First-principles data

Crystal; Space group; measured; Theory; Remark; Computed E_g [eV]
Rb2N2Cl; Pmmm; -; DFT (r2SCAN); -; 0.1
C12H8N4S2; P21/c; -; HSE06+D3; -; 1.0
rhombohedral LaAlO3; R-3c; band gap 5.6 eV (single crystal, optical measurement); DFT (r2SCAN); -; 4.4
Nb2PdSn2; Pbcm; -; DFT-PBEsol; -; 0.0
SrSiB2O6; P1; -; hybrid DFT (HSE06); -; 7.3
AgMg2(PO4)2; P21/c; -; DFT (r2SCAN); -; 0.8
AuGeNbO5; P21/c; -; DFT (r2SCAN); -; 1.1
Mg9FeO10(OH)2; P3m1; -; hybrid DFT (HSE06); -; 2.0
bismuth trioxide (Bi2O3); Pmn21; Bi2O3 (phase not stated): band gap 2.8 eV (300 K, direct); G0W0 with spin-orbit coupling; -; 3.9
Cs4SrCdTe4; I222; -; hybrid DFT (HSE06); -; 2.8
LiNd2RuO6; P21/c; -; hybrid DFT (HSE06); 4f levels left out; 2.5
SrP3; C2/m; -; DFT (r2SCAN); -; 0.0
CuFeSe2; P1; -; hybrid DFT (HSE06); -; 1.1
Ba2AgO3; Immm; -; hybrid DFT (HSE06); -; 1.2
LiCaP; P63mc; -; DFT (r2SCAN); -; 1.4
RuCu3Si3; P1; -; DFT (r2SCAN); -; 0.0
Y4InN5; C2/m; -; hybrid DFT (HSE06); -; 1.8
SrAgBi; Pnma; -; r2SCAN+rVV10; -; 0.0
Mg3(BO3)2; R-3c; -; GW (G₀W₀@r2SCAN); -; 7.5
CsAlSn4S10; P-1; -; hybrid DFT (HSE06); -; 2.4
TiSeF8; P21; -; r2SCAN+rVV10; -; 5.0
C2NF3; R3m; -; GW (G₀W₀@r2SCAN); -; 13.1
MgAuAl3; Cmcm; -; DFT (r2SCAN); -; 0.0
Ni2SnO5; Cc; -; r2SCAN+U+rVV10; -; 0.0
CdZn2TeSe2; Cc; -; hybrid DFT (HSE06); -; 1.9
KSrTaTcO6; Cmmm; -; DFT (r2SCAN); -; 1.7
Zr3Sb2O10; Pc; -; DFT (r2SCAN); -; 2.1
MgSc2NbO5N; P1; -; hybrid DFT (HSE06); -; 4.5
La5P3Te; Cm; -; hybrid DFT (HSE06); -; 0.0
TlTiF5; Pnma; -; r2SCAN+rVV10; -; 3.9
NiHfS3; P-31c; -; r2SCAN+rVV10; -; 0.9
Ru2InSb5; P4/mmm; -; r2SCAN+rVV10; -; 0.0